DFT results

| compound | symmetry | case | functional | remark | result | lab value |
|---|---|---|---|---|---|---|
| Ga2CuAgSe2Te2 | C2 | iodine atom occupying a tellurium lattice site, site fraction 1/10 | r²SCAN | doubtful | substitution energy E_sub 0.83 eV | - |
| Nb11Mo | C2/m | neutral Nb vacancy (site 2 of 5), 36-atom cell, Mo-rich | SevenNet-l3i5 (machine-learned potential) | - | E_f 2.74 eV | - |
| Mo2Ti2SSe7 | P3m1 | neutral titanium vacancy (site 2 of 2), 36-atom supercell | HSE06+D3(BJ) | doubtful: the cells may differ in a second way, such as a distortion that only some of them made, so their differences needn't come from the stated change | density of states within about 0.4 eV of the Fermi energy 0.185 states/eV per atom | - |
| scheelite-type VLuO4 | - | dysprosium atom occupying a lutetium lattice site, 25% Dy doping | HSE12s | doubtful | theoretical widest gap in the density of states around EF 4.474 eV; theoretical E_gap (HOMO-LUMO) 4.474 eV | undoped VLuO4 (I41/amd): band gap = 3.76 eV (optical absorption) |
| FeCa2SbO6 | P21/c | manganese atom occupying an iron lattice site, site fraction 1/4 | r²SCAN | not the ground state | substitution energy E_sub -0.88 eV | - |
| Mg3Cd5S6Se2 | Cm | neutral S vacancy (site 3 of 6), 32-atom cell, from the pure elements | GGA-PBEsol | - | E_f 2.79 eV | - |
| alpha-GaAgO2 | R-3m | ruthenium atom occupying a gallium lattice site, site fraction 1/7 | GGA-PBEsol | doubtful: two programs disagree under PBEsol | largest atomic spin magnetic moment 0.848 μ_B | - |
| Al8AsP3Sb4 | R-3m | - | GGA-PBEsol | - | atomic volume 19.6 A^3/atom | - |